First-principles data

Within rev-vdW-DF2, Ti2SSe3 (#156) is found to have a density of states within about 0.4 eV of the Fermi energy of 0.377 states/eV per atom. La-123 (Cu3LaBa2O7) (+1.5% biaxial strain in the (001) plane) was studied in DFT (PBE) (remark: doubtful), where its density of states within about 0.4 eV of the Fermi energy equals 0.408 states/eV per atom. Within DFT (PBEsol), Au3Hf (#166) is found to have a density of states within about 0.4 eV of the Fermi energy of 0.640 states/eV per atom. Within DFT (PBEsol), W5Ta5N12 (#150) is found to have a density of states within about 0.4 eV of the Fermi energy of 0.357 states/eV per atom. Within DFT (PBE), SnCu2O4 (#227) is found to have a density of states within about 0.4 eV of the Fermi energy of 0.574 states/eV per atom, a spin polarization near the Fermi level of -75.83 % and a maximum atom-resolved spin moment of 0.630 μ_B. Within DFT (PBEsol), NbHfO4 (#11) is found to have a density of states within about 0.4 eV of the Fermi energy of 0.350 states/eV per atom. VMo2WTe8 (#6) was studied in PBE+D3(BJ), where its density of states within about 0.4 eV of the Fermi energy equals 0.363 states/eV per atom. Mo2WTaSe8 (#25) (+2.25% shear strain between [100] and [001]) was studied in DFT (LDA) (remark: doubtful), where its density of states within about 0.4 eV of the Fermi energy equals 0.269 states/eV per atom. Within DFT (LDA), TiZr2HfS8 (#160) is found to have a density of states within about 0.4 eV of the Fermi energy of 0.322 states/eV per atom. Within AM05, NiCuCoRh (#25) (Pmm2 order with 50% unlike pairs) is found to have a density of states within about 0.4 eV of the Fermi energy of 1.334 states/eV per atom, a spin polarization near the Fermi level of -50.03 % and a maximum atom-resolved spin moment of 1.832 μ_B. WTaO4 (#113) was studied in PBE+U, where its density of states within about 0.4 eV of the Fermi energy equals 0.375 states/eV per atom. NiCoHfSi2 (#119) was studied in DFT (PBEsol), where its density of states within about 0.4 eV of the Fermi energy equals 0.653 states/eV per atom, its spin polarization near the Fermi level equals 0.59 %, its maximum atom-resolved spin moment equals 0.175 μ_B and its energy relative to the Cccm ordering equals 15.79 meV/atom. Within DFT (PBE), Ni3CoSi8 (#12) is found to have a density of states within about 0.4 eV of the Fermi energy of 0.196 states/eV per atom. Ni9PtFe2 (#123) was studied in WC, where its density of states within about 0.4 eV of the Fermi energy equals 1.063 states/eV per atom, its spin polarization near the Fermi level equals -49.45 % and its maximum atom-resolved spin moment equals 2.813 μ_B. Mn2CsP2 (#139) (spins ferromagnetic) was studied in DFT (LDA), where its density of states within about 0.4 eV of the Fermi energy equals 0.651 states/eV per atom, its spin polarization near the Fermi level equals -61.55 % and its maximum atom-resolved spin moment equals 1.989 μ_B. In the lab, Mn2CsP2 (I4/mmm) shows an ordered moment of 2.94 μB (for Mn, at 3.5 K, by neutron diffraction, on a powder). In3PSb2 (#42) was studied in SCAN (remark: doubtful: the cell's symmetry or starting geometry may have kept it from a lower structure), where its density of states within about 0.4 eV of the Fermi energy equals 0.526 states/eV per atom. CoNi2B3 (C2/m) was studied in DFT (PBEsol), where its density of states within about 0.4 eV of the Fermi energy equals 0.371 states/eV per atom and its energy relative to the Amm2 ordering equals -1.836 meV/atom. PbSi3C3Sn (#156) was studied in rev-vdW-DF2, where its density of states within about 0.4 eV of the Fermi energy equals 0.202 states/eV per atom. Within r2SCAN+SOC, Ta2SrLi2S7 (#139) (remark: doubtful: the average over energy may be far from the value at the Fermi level itself, and can even change the other way) is found to have a density of states within about 0.4 eV of the Fermi energy of 0.122 states/eV per atom. Cu3YBa2O8 (#123) (-3% biaxial strain in the (001) plane, other dimensions held) was studied in DFT (PBE) (remark: doubtful), where its density of states within about 0.4 eV of the Fermi energy equals 0.461 states/eV per atom. Within DFT (PBE), VNb2ScB4 (#1) (P1 order with 59% unlike pairs) is found to have a density of states within about 0.4 eV of the Fermi energy of 0.430 states/eV per atom and an energy relative to the Amm2 ordering of -16.25 meV/atom. L10 NiFe (P4/mmm) was studied in DFT (PBEsol), where its density of states within about 0.4 eV of the Fermi energy equals 0.803 states/eV per atom, its spin polarization near the Fermi level equals -27.88 %, its maximum atom-resolved spin moment equals 2.535 μ_B and its energy relative to the R-3m ordering equals -65.91 meV/atom. Experiment gives NiFe (alloy, Fm-3m) an ordered moment of 2.6 μB (for Fe, neutron diffuse scattering). Mn5Si3 (#193) (+1% uniaxial strain along [11-20]) was studied in RPBE, where its density of states within about 0.4 eV of the Fermi energy equals 1.153 states/eV per atom. MnRuPtNi9 (P4mm) was studied in DFT (PBE), where its density of states within about 0.4 eV of the Fermi energy equals 1.335 states/eV per atom, its spin polarization near the Fermi level equals -22.63 % and its maximum atom-resolved spin moment equals 3.153 μ_B. Within DFT (PBEsol), NiFeO2 (#12) (remark: doubtful: the average over energy may be far from the value at the Fermi level itself, and can even change the other way) is found to have a density of states within about 0.4 eV of the Fermi energy of 0.732 states/eV per atom. Within DFT (PBE), Fe6Nb7 (#166) is found to have a density of states within about 0.4 eV of the Fermi energy of 1.103 states/eV per atom, a spin polarization near the Fermi level of -13.09 % and a maximum atom-resolved spin moment of 1.286 μ_B. Within rev-vdW-DF2, Al12CuNiPt2 (#156) (at 20 GPa) is found to have a density of states within about 0.4 eV of the Fermi energy of 0.278 states/eV per atom. Within DFT (PBEsol), Ni9Fe2Mn (#164) (+3% uniaxial strain along [11-20]) is found to have a density of states within about 0.4 eV of the Fermi energy of 0.835 states/eV per atom, a spin polarization near the Fermi level of -34.68 %, a maximum atom-resolved spin moment of 3.111 μ_B, a total energy per atom referenced to zero strain of 7.687 meV/atom and a uniaxial stress (tension positive) of 7.206 GPa. MoW2TaSe8 (#25) (-1% biaxial strain in the (010) plane) was studied in PBE+D3(BJ), where its density of states within about 0.4 eV of the Fermi energy equals 0.266 states/eV per atom, its total energy per atom referenced to zero strain equals 3.007 meV/atom and its direction-averaged in-plane stress σip (positive for tension) equals -2.335 GPa. VMnLiF6 (#102) (-1.5% biaxial strain in the (110) plane) was studied in DFT (PBEsol), where its density of states within about 0.4 eV of the Fermi energy equals 0.448 states/eV per atom, its spin polarization near the Fermi level equals 100 %, its maximum atom-resolved spin moment equals 4.018 μ_B, its total energy per atom referenced to zero strain equals 2.793 meV/atom and its direction-averaged in-plane stress σip (positive for tension) equals -2.676 GPa. Within DFT (LDA), WNb3Si8 (#71) (on the lattice of Mo3WSi8) is found to have a density of states within about 0.4 eV of the Fermi energy of 0.278 states/eV per atom. CoSrTeO2 (#123) was studied in DFT (PBE) (remark: doubtful: the average over energy may be far from the value at the Fermi level itself, and can even change the other way), where its density of states within about 0.4 eV of the Fermi energy equals 0.863 states/eV per atom.